{"compound": "AcCl3", "space_group": "P63/m", "system": "gap: HSE06, wavelength: 589, thickness: 500", "method": "r2SCAN with independent particles and HSE06's gap", "ion-clamped dielectric constant within the independent-particle approximation (IPA)": 3.29}
{"compound": "BaSSnTe", "space_group": "No. 129", "method": "r2SCAN+rVV10 with independent particles and HSE06's gap", "ion-clamped dielectric constant within the independent-particle approximation (IPA)": 17.59, "polarization anisotropy of the absorption onset [eV]": 0.32, "maximum theoretical power conversion efficiency (PCE) of a solar absorber layer 500 nm thick [%]": 31.1, "abs. coeff. (589 nm) [per μm]": 70.56}
{"compound": "magnesium tetraphosphide (MgP4)", "space_group": "No. 14", "method": "r2SCAN+rVV10 with independent particles and HSE06's gap", "ion-clamped dielectric constant within the independent-particle approximation (IPA)": 9.15, "polarization anisotropy of the absorption onset [eV]": 0.67, "maximum theoretical power conversion efficiency (PCE) of a solar absorber layer 500 nm thick [%]": 19.5, "abs. coeff. (589 nm) [per μm]": 2.34}
{"compound": "NbO6SbTi", "space_group": "No. 5", "method": "r2SCAN with independent particles and HSE06's gap", "ion-clamped dielectric constant within the independent-particle approximation (IPA)": 5.56, "constringence": 16.0, "polarization anisotropy of the absorption onset [eV]": 0.32, "abs. coeff. (589 nm) [per μm]": 0.00}
{"compound": "LaOSbZn", "space_group": "No. 129", "method": "r2SCAN+rVV10 with independent particles and HSE06's gap", "ion-clamped dielectric constant within the independent-particle approximation (IPA)": 10.24, "polarization anisotropy of the absorption onset [eV]": 0.54, "maximum theoretical power conversion efficiency (PCE) of a solar absorber layer 500 nm thick [%]": 3.5, "abs. coeff. (589 nm) [per μm]": 2.03}
{"compound": "GaO", "space_group": "Pnnm", "method": "r2SCAN+rVV10 with independent particles and HSE06's gap", "ion-clamped dielectric constant within the independent-particle approximation (IPA)": 3.92, "constringence": 15.3, "polarization anisotropy of the absorption onset [eV]": 2.04, "maximum theoretical power conversion efficiency (PCE) of a solar absorber layer 500 nm thick [%]": 5.0, "abs. coeff. (589 nm) [per μm]": 0.00}
{"compound": "RbP4N7", "space_group": "Pnma", "method": "r2SCAN with independent particles and HSE06's gap", "ion-clamped dielectric constant within the independent-particle approximation (IPA)": 3.80, "constringence": 47.6, "polarization anisotropy of the absorption onset [eV]": 0.37, "abs. coeff. (589 nm) [per μm]": 0.00}
{"compound": "CdO7STc2", "space_group": "No. 156", "method": "r2SCAN with independent particles and HSE06's gap", "ion-clamped dielectric constant within the independent-particle approximation (IPA)": 4.31, "constringence": 9.6, "polarization anisotropy of the absorption onset [eV]": 0.05, "maximum theoretical power conversion efficiency (PCE) of a solar absorber layer 500 nm thick [%]": 2.0, "abs. coeff. (589 nm) [per μm]": 0.00}
{"compound": "Sr3SnTe4", "space_group": "Fmm2", "method": "r2SCAN+rVV10 with independent particles and HSE06's gap", "ion-clamped dielectric constant within the independent-particle approximation (IPA)": 7.97, "polarization anisotropy of the absorption onset [eV]": 1.04, "maximum theoretical power conversion efficiency (PCE) of a solar absorber layer 500 nm thick [%]": 28.1, "abs. coeff. (589 nm) [per μm]": 11.42}
{"compound": "KP3Si2", "space_group": "No. 15", "method": "r2SCAN+rVV10 with independent particles and HSE06's gap", "ion-clamped dielectric constant within the independent-particle approximation (IPA)": 7.63, "polarization anisotropy of the absorption onset [eV]": 0.05, "maximum theoretical power conversion efficiency (PCE) of a solar absorber layer 500 nm thick [%]": 10.6, "abs. coeff. (589 nm) [per μm]": 0.12}
{"compound": "RhSbTe", "space_group": "No. 198", "system": "gap: own, wavelength: 589, thickness: 500", "method": "r2SCAN with independent particles and r2SCAN's gap", "ion-clamped dielectric constant within the independent-particle approximation (IPA)": 23.17}
{"compound": "gamma-tin(II) fluoride", "space_group": "No. 92", "method": "r2SCAN with independent particles and HSE06's gap", "ion-clamped dielectric constant within the independent-particle approximation (IPA)": 3.25, "constringence": 20.9, "polarization anisotropy of the absorption onset [eV]": 0.02, "maximum theoretical power conversion efficiency (PCE) of a solar absorber layer 500 nm thick [%]": 0.0, "abs. coeff. (589 nm) [per μm]": 0.00}
{"compound": "Cl6In2Zr", "space_group": "No. 225", "system": "gap: HSE06, wavelength: 589, thickness: 500", "method": "r2SCAN+rVV10 with independent particles and HSE06's gap", "ion-clamped dielectric constant within the independent-particle approximation (IPA)": 4.33}
{"compound": "Br3LaO", "space_group": "No. 4", "method": "r2SCAN+rVV10 with independent particles and HSE06's gap", "ion-clamped dielectric constant within the independent-particle approximation (IPA)": 5.00, "constringence": 8.2, "polarization anisotropy of the absorption onset [eV]": 0.42, "maximum theoretical power conversion efficiency (PCE) of a solar absorber layer 500 nm thick [%]": 3.0, "abs. coeff. (589 nm) [per μm]": 0.00}
{"compound": "MgRh2Sn2Ti2", "space_group": "No. 122", "method": "an independent-particle absorption spectrum (r2SCAN, shifted to HSE06's gap)", "ion-clamped dielectric constant within the independent-particle approximation (IPA)": 19.98, "independent-particle birefringence Δn in the long-wavelength limit": 0.077, "independent-particle refractive index in the long-wavelength limit": 4.47, "polarization anisotropy of the absorption onset [eV]": 0.08, "calculated optical absorption edge minus bandgap [eV]": 0.28}
{"compound": "Sr4SbBr5", "space_group": "Immm", "method": "r2SCAN+rVV10 with independent particles and HSE06's gap", "ion-clamped dielectric constant within the independent-particle approximation (IPA)": 4.12, "polarization anisotropy of the absorption onset [eV]": 1.09, "maximum theoretical power conversion efficiency (PCE) of a solar absorber layer 500 nm thick [%]": 20.2, "abs. coeff. (589 nm) [per μm]": 1.23}
{"compound": "Cl2O5W2", "space_group": "No. 12", "method": "an independent-particle absorption spectrum (r2SCAN+D4, shifted to HSE06's gap)", "ion-clamped dielectric constant within the independent-particle approximation (IPA)": 4.73, "constringence": 10.9, "polarization anisotropy of the absorption onset [eV]": 0.23, "calculated optical absorption edge minus bandgap [eV]": 0.14}
{"compound": "potassium disulfate (K2S2O7)", "space_group": "No. 12", "method": "an independent-particle absorption spectrum (r2SCAN, shifted to HSE06's gap)", "ion-clamped dielectric constant within the independent-particle approximation (IPA)": 2.24, "constringence": 77.1, "polarization anisotropy of the absorption onset [eV]": 0.17, "calculated optical absorption edge minus bandgap [eV]": 0.56}
{"compound": "CaK4Te4Zn", "space_group": "No. 23", "method": "r2SCAN with independent particles and HSE06's gap", "ion-clamped dielectric constant within the independent-particle approximation (IPA)": 4.43, "constringence": 9.5, "polarization anisotropy of the absorption onset [eV]": 0.06, "maximum theoretical power conversion efficiency (PCE) of a solar absorber layer 500 nm thick [%]": 3.3, "abs. coeff. (589 nm) [per μm]": 0.00}
{"compound": "FK2PZn", "space_group": "No. 194", "method": "r2SCAN+rVV10 with independent particles and HSE06's gap", "ion-clamped dielectric constant within the independent-particle approximation (IPA)": 4.77, "polarization anisotropy of the absorption onset [eV]": 2.26, "maximum theoretical power conversion efficiency (PCE) of a solar absorber layer 500 nm thick [%]": 18.0, "abs. coeff. (589 nm) [per μm]": 0.63}
{"compound": "As2Cd2HRb", "space_group": "No. 107", "method": "r2SCAN with independent particles and r2SCAN's gap", "ion-clamped dielectric constant within the independent-particle approximation (IPA)": 9.28, "polarization anisotropy of the absorption onset [eV]": 0.42}
{"compound": "Zr3O3N2", "space_group": "Cmcm", "method": "r2SCAN with independent particles and HSE06's gap", "ion-clamped dielectric constant within the independent-particle approximation (IPA)": 5.05, "constringence": 23.1, "polarization anisotropy of the absorption onset [eV]": 0.32, "abs. coeff. (589 nm) [per μm]": 0.00}
{"compound": "S4Se2W3", "space_group": "No. 189", "method": "r2SCAN+rVV10 with independent particles and HSE06's gap", "ion-clamped dielectric constant within the independent-particle approximation (IPA)": 9.91, "polarization anisotropy of the absorption onset [eV]": 0.74, "maximum theoretical power conversion efficiency (PCE) of a solar absorber layer 500 nm thick [%]": 13.6, "abs. coeff. (589 nm) [per μm]": 0.01}
{"compound": "copper(I) hydride (CuH)", "space_group": "No. 186", "method": "an independent-particle absorption spectrum (r2SCAN, shifted to HSE06's gap)", "ion-clamped dielectric constant within the independent-particle approximation (IPA)": 10.01, "independent-particle birefringence Δn in the long-wavelength limit": 0.062, "independent-particle refractive index in the long-wavelength limit": 3.16, "polarization anisotropy of the absorption onset [eV]": 0.55, "calculated optical absorption edge minus bandgap [eV]": 0.93}
{"compound": "F6HfHg", "space_group": "No. 87", "system": "gap: own, wavelength: 589, thickness: 500", "method": "r2SCAN with independent particles and r2SCAN's gap", "ion-clamped dielectric constant within the independent-particle approximation (IPA)": 2.28}
{"compound": "AsB3Se6", "space_group": "No. 148", "method": "r2SCAN with independent particles and HSE06's gap", "ion-clamped dielectric constant within the independent-particle approximation (IPA)": 4.53, "constringence": 11.6, "polarization anisotropy of the absorption onset [eV]": 0.03, "abs. coeff. (589 nm) [per μm]": 0.00}
{"compound": "tungsten(VI) oxytetrachloride (WOCl4)", "space_group": "No. 75", "method": "an independent-particle absorption spectrum (r2SCAN+D4, shifted to HSE06's gap)", "ion-clamped dielectric constant within the independent-particle approximation (IPA)": 4.19, "independent-particle birefringence Δn in the long-wavelength limit": 0.283, "independent-particle refractive index in the long-wavelength limit": 2.05, "calculated optical absorption edge minus bandgap [eV]": 0.17}
{"compound": "LuScSe3", "space_group": "No. 148", "system": "gap: own, wavelength: 589, thickness: 500", "method": "r2SCAN with independent particles and optB88-vdW's gap", "ion-clamped dielectric constant within the independent-particle approximation (IPA)": 8.54}
{"compound": "gallium(II) sulfide (GaS)", "space_group": "No. 166", "experiment": "GaS (P63/mmc): electronic permittivity 7.2 (in the basal plane, at 295 K, by far-infrared transmission, on a single crystal)", "method": "r2SCAN+rVV10 with independent particles and HSE06's gap", "ion-clamped dielectric constant within the independent-particle approximation (IPA)": 6.14, "polarization anisotropy of the absorption onset [eV]": 1.08, "maximum theoretical power conversion efficiency (PCE) of a solar absorber layer 500 nm thick [%]": 6.6, "abs. coeff. (589 nm) [per μm]": 0.00}
{"compound": "3R-gallium(II) selenide", "experiment": "GaSe (phase not stated): electronic permittivity 6.55", "method": "r2SCAN+rVV10 with independent particles and r2SCAN+rVV10's gap", "ion-clamped dielectric constant within the independent-particle approximation (IPA)": 7.66, "polarization anisotropy of the absorption onset [eV]": 1.26}
{"compound": "Cs3BN2", "space_group": "C2/c", "method": "an independent-particle absorption spectrum (r2SCAN+rVV10, shifted to HSE06's gap)", "ion-clamped dielectric constant within the independent-particle approximation (IPA)": 4.08, "polarization anisotropy of the absorption onset [eV]": 0.08, "calculated optical absorption edge minus bandgap [eV]": 0.54}
{"compound": "BeCN2", "space_group": "No. 119", "system": "gap: HSE06, wavelength: 589, thickness: 500", "method": "r2SCAN with independent particles and HSE06's gap", "ion-clamped dielectric constant within the independent-particle approximation (IPA)": 3.72}